* Bi6 Se1 Te5 (P3m1, #156), +2% uniaxial strain along [1-100], other dimensions held: PBE+D3(BJ) average nearest-neighbour interatomic distance 3.091 Å, shortest Bi–X distance (X in the first shell) 3.060 Å, longest Bi–X distance (X = first-shell neighbor) 3.278 Å
* CaF2 (Pnma): PBE (remark: without LO-TO splitting) highest Γ-point phonon frequency 404 cm-1 [experiment: CaF2 (fluorite, Fm-3m): highest zone-centre phonon 323 cm⁻¹ (single crystal, 300 K, Raman spectroscopy)]
* rubidium oxide RbO3 (I4/mcm, #140): SevenNet-l3i5 (machine-learned potential) K_0 14 GPa
* O3 Si1 Zn1 (C2/m, #12), +3% uniaxial strain along [010], other dimensions held: PET-MAD-S 1.6+D3(BJ) (machine-learned potential) elastic strain energy 9.013 meV/atom, σ (uniaxial, tension positive) 9.958 GPa
* GaAlNP (R3m), at 10 GPa: PET-OMat-S (machine-learned potential) (remark: without LO-TO splitting) highest Γ-point phonon frequency 558 cm-1
* Ir2Pd intermetallic (I4/mmm, #139): PBEsol near-Fermi-level density of states (DOS, window half-width ≈ 0.2 eV) 1.256 states/eV per atom, average Fermi velocity 4.145 10⁵ m/s
* indium scandium nitride In5Sc3N8 (P-42m, #111): SevenNet-l3i5 (machine-learned potential) mean atomic volume 15 Å³ per atom
* B2 Br8 Mg1 (P-3m1, #164): PBE+D3(BJ) enthalpy of formation -0.8 eV atom⁻¹
* BaCaPt3O8 (R3m): SevenNet-0 (machine-learned potential) mean atomic volume 15 Å³ per atom
* Al1 C1 Na3 Se1 (Ima2, #46), +2% biaxial strain in the (001) plane, other dimensions held: MACE-MPA-0 (machine-learned potential) elastic strain energy 2.977 meV/atom, average in-plane stress (σ_xx + σ_yy)/2 (tensile > 0) 1.005 GPa
* indium gallium aluminum oxide InGaAl2O6 (Cm, #8), -2% biaxial strain in the (010) plane: HSE06 calculated lowest direct bandgap 5.009 eV
* LuMn4Al8 (I4/mmm), +2.4% shear strain between [110] and [001]: WC near-Fermi-level density of states (DOS, window half-width ≈ 0.4 eV) 0.659 states/eV per atom
* magnesium chromium molybdenum oxide Mg2CrMoO8 (Amm2, #38), -1.5% uniaxial strain along [100]: LDA calculated bandgap 2.6 eV
* BAs, sheet: r²SCAN+D3(BJ) lowest optical phonon frequency at Γ (imaginary shown as negative) 194.3 cm-1
* 2H delafossite CuGaO2, +1.6% biaxial strain in the (0001) plane, other dimensions held: GW (G0W0 from PBEsol) calculated bandgap 1.7 eV [experiment: unstrained CuGaO2 (delafossite): optical gap 3.6 eV (direct absorption edge)]
* andalusite (Al2SiO5), +3% uniaxial strain along [001]: HSE06@PBE calculated bandgap 6.6 eV [experiment: unstrained Al2SiO5 (andalusite, Pnnm): band gap 9.2 eV (300 K, normal-incidence specular reflectance)]
* Ge1 O8 Si1 Zr2 (Cmmm, #65): PBE0@PBE calculated lowest direct bandgap 3.944 eV
* HfTiN (Pmn21): PBE length of lattice vector a 3.149 Å, unit-cell edge length b 5.207 Å, cell parameter along the c axis 5.115 Å, ρ 9.518 g/cc, average nearest-neighbour interatomic distance 2.145 Å, shortest Hf–X distance (X in the first shell) 2.224 Å
* barium lanthanum gold oxide Ba2LaAu3O6 (P4/mmm, #123): PW91 (remark: doubtful) near-Fermi-level density of states (DOS, window half-width ≈ 0.4 eV) 0.112 states/eV per atom
* silver chromium oxide AgCrO2 (C2/m, #12), -3% biaxial strain in the (100) plane, other dimensions held: PBEsol average nearest-neighbour interatomic distance 1.959 Å, shortest Ag–X distance (X in the first shell) 2.026 Å, longest Ag–X distance (X = first-shell neighbor) 2.026 Å
* indium aluminum gallium nitride In4AlGaN6 (Cm, #8): LAK m_h* (harmonic average over directions) 0.360 m₀
* lead zirconium titanium oxide Pb2ZrTiO6 (P4mm, #99), +1% uniaxial strain along [110], other dimensions held: PBE (remark: doubtful) shortest Zr–X distance (X in the first shell) 1.956 Å
* AgCu2Al intermetallic (F-43m, #216), on the lattice of AgCu2Sn: PBEsol near-Fermi-level density of states (DOS, window half-width ≈ 0.2 eV) 0.291 states/eV per atom, average Fermi velocity 11.97 10⁵ m/s
* magnesium copper iron oxide Mg14CuFeO16 (P4/mmm, #123): r²SCAN near-Fermi-level density of states (DOS, window half-width ≈ 0.4 eV) 0.091 states/eV per atom, largest atomic spin magnetic moment 3.692 Bohr magnetons